vdW-DF2 predicts that ordered LiTa0.5Nb2.5O8 (space group P1) has a volume of 12 Å³ per atom.
PBEsol predicts that Li7Zn (space group Fm-3m) has a volume of 18 Å³ per atom.
PBEsol predicts that Au4AgSn3 (space group Pmm2) has a volume of 22 Å³ per atom.
r²SCAN gives TaVPt2Al2 (space group P-4m2) a volume of 18 Å³ per atom.
HSE06 gives B7N6Sb (space group R3m) a volume of 8 Å³ per atom.
r²SCAN predicts that Na8SF6 (space group R-3) has a volume of 16 Å³ per atom.
PBEsol predicts that HfTiSnO6 (space group P312) (at 3 GPa) has a volume of 11 Å³ per atom.
PBEsol gives LaTaO4 (space group Cmc21) a volume of 13 Å³ per atom. Measurements on it find a volume of 13.70 Å³/atom (diffraction).
SG4 gives GaSH (space group P-6m2) a volume of 12 Å³ per atom.
SevenNet-l3i5 (machine-learned potential) predicts that ordered Cd0.5Zn0.5Al1.5In0.5O4 (space group Cm) has a volume of 11 Å³ per atom.
r²SCAN predicts that SrLiZn (space group P4/nmm) has a volume of 28 Å³ per atom.
SevenNet-0 (machine-learned potential) gives corundum-type V2O3 (space group R-3c) (under uniaxial strain of +1.6% in the [0001] direction) a volume of 11 Å³ per atom. In experiments on unstrained V2O3 (R-3c), the volume is 9.86 Å³/atom (diffraction).
MACE-MPA-0+D3(BJ) (machine-learned potential) gives BiSb3Te4Br4 (space group Cm) a volume of 34 Å³ per atom.
r2SCAN+D4 gives K3NaCl4 (space group Cmmm) a volume of 29 Å³ per atom.
r²SCAN predicts that NaAgS (space group Cmme) has a volume of 24 Å³ per atom.
r2SCAN+SOC predicts that ordered Y3Zn1.5Hg0.5In (space group I4mm) has a volume of 24 Å³ per atom.
HSE06 predicts that chalcopyrite CuBSe2 (under uniaxial strain of -4.5% in the [001] direction) has a volume of 17 Å³ per atom.
vdW-DF3-opt2 gives ordered Zr0.5Hf0.5SeTe (space group P2/m) a volume of 28 Å³ per atom.
PET-OMat-S (machine-learned potential) predicts that Au3In2Sn (space group R32) has a volume of 23 Å³ per atom.
SevenNet-l3i5 (machine-learned potential) gives MgSc3O (space group Pm-3m) a volume of 18 Å³ per atom.
PBEsol predicts that Ta2GaC (space group R-3m) has a volume of 14 Å³ per atom.
BLYP predicts that LaNiCuSi2 (space group I-4m2) has a volume of 18 Å³ per atom.
SevenNet-0 (machine-learned potential) predicts that Cs2PtCl2Br2 (space group Pmm2) has a volume of 42 Å³ per atom.
PBEsol predicts that ordered Si0.5Ge0.25Sn0.25 (space group Pmm2) has a volume of 24 Å³ per atom.
r2SCAN+SOC predicts that Zr2TiRh9 (space group P-3m1) has a volume of 15 Å³ per atom.
HSEsol predicts that Ti (space group P6/mmm) (-1.5% uniaxial strain along [0001]) has a volume of 16 Å³ per atom. Measurements on unstrained Ti (P63/mmc) find a volume of 17.64 Å³/atom (diffraction).
GFN1-xTB (tight binding) predicts that 4H-Cu (space group P63/mmc) has a volume of 14 Å³ per atom. Experiment gives Cu (Fm-3m) a volume of 11.50 Å³/atom (diffraction).
PBEsol gives RuCu (space group P4/mmm) a volume of 13 Å³ per atom.
MACE-MPA-0+D3(BJ) (machine-learned potential) gives Cs2TlTaSe4 (space group I-42m) a volume of 35 Å³ per atom.
HSE06 gives Hf2CuAg (space group Cmm2) a volume of 18 Å³ per atom.
SCAN gives GaPbIO6 (space group P312) (-0.5% (0001) biaxial strain) a volume of 14 Å³ per atom.
PBEsol predicts that β-Ga2O3 (space group C2/m) (+2.4% biaxial strain in the (100) plane) has a volume of 11 Å³ per atom. Measurements on unstrained Ga2O3 (C2/m) find a volume of 10.44 Å³/atom (273 K, diffraction).